{"compound": "W2SiGe3", "space_group": "Amm2", "system": "(010) surface, 7.0 Å film", "method": "DFT-PBE", "work function Φ [eV]": 4.37}
{"compound": "InGa3Se4", "space_group": "No. 156", "system": "Se_{i}^{0} center, 32-atom supercell", "method": "PBE+D3(BJ)", "largest atomic shift in the host crystal [angstrom]": 1.212}
{"compound": "(11-20) NiAs-type nickel monosulfide surface", "system": "film 3.4 angstroms in thickness", "method": "DFT-r2SCAN", "average DOS within approximately ±0.4 eV of the Fermi level [states/eV per atom]": 0.945}
{"compound": "Ta3Br6Cl2", "system": "sheet", "method": "DFT (LDA)", "remark": "doubtful: the average over energy may be far from the value at the Fermi level itself, and can even change the other way", "average DOS within approximately ±0.4 eV of the Fermi level [states/eV per atom]": 0.255}
{"compound": "Sn2S3Te", "space_group": "No. 46", "method": "DFT-PBE", "lattice parameter along the a axis [angstrom]": 7.895, "lattice parameter b [angstrom]": 10.77, "length of lattice vector c [angstrom]": 7.551}
{"compound": "GeSi3O8", "space_group": "Cmmm", "system": "Ag substituting for Si (site 2 of 2), 1 in 6", "method": "mBJ", "remark": "doubtful: the moment doesn't fit the electron count, so bands are partly filled on this k-mesh", "M_tot per cell [μ_B]": 0.500, "maximum spin magnetic moment on a single atom [μ_B]": 0.159}
{"compound": "stishovite (SiO2)", "space_group": "P42/mnm", "system": "(110) surface, 8.9 Å film", "method": "DFT-PBE", "calculated direct gap Eg,dir [eV]": 3.479, "lab value": "bulk SiO2 (P42/mnm): optical gap 8.75 eV (single crystal, 290 K, optical absorption threshold)"}
{"compound": "(110) SrAg2 surface", "space_group": "No. 74", "system": "film 4.0 angstroms in thickness", "method": "DFT-r2SCAN", "average DOS within approximately ±0.2 eV of the Fermi level [states/eV per atom]": 0.342}
{"compound": "LaCuSi", "space_group": "P63/mmc", "system": "Zn substituting for Si, 1 in 8", "method": "DFT-PBE", "average DOS within approximately ±0.4 eV of the Fermi level [states/eV per atom]": 0.696}
{"compound": "rock salt scandium mononitride", "space_group": "No. 225", "system": "N_{i}^{0} center, 54-atom supercell", "method": "DFT-PBEsol", "average DOS within approximately ±0.4 eV of the Fermi level [states/eV per atom]": 0.086}
{"compound": "ZnCuRh4O8", "space_group": "No. 216", "method": "PW91", "remark": "doubtful: it includes the strain energy of another functional's geometry", "mixing energy relative to ZnRh2O4 and CuRh2O4 in the Fd-3m structure [meV/atom]": -3.774}
{"compound": "Zr3Cu3AuPb2", "space_group": "No. 189", "method": "optB88-vdW", "volume [A^3/atom]": 19.4}
{"compound": "alpha′-Ag3In", "space_group": "Pm-3m", "system": "(111) surface, 4.9 Å film", "method": "DFT-PBE", "work function Φ [eV]": 4.19}
{"compound": "ZrTaS2Se2", "space_group": "No. 6", "system": "2D sheet, 1L", "method": "r2SCAN+D3(BJ)", "E_form [eV/atom]": -1.27}
{"compound": "HfTiSe4", "space_group": "No. 164", "system": "V_{Ti}^{0} center, 24-atom supercell", "method": "PBE+D3(BJ)", "average DOS within approximately ±0.4 eV of the Fermi level [states/eV per atom]": 0.402}
{"compound": "CrSiTe3", "system": "sheet", "method": "HSEsol", "maximum spin magnetic moment on a single atom [μ_B]": 3.429}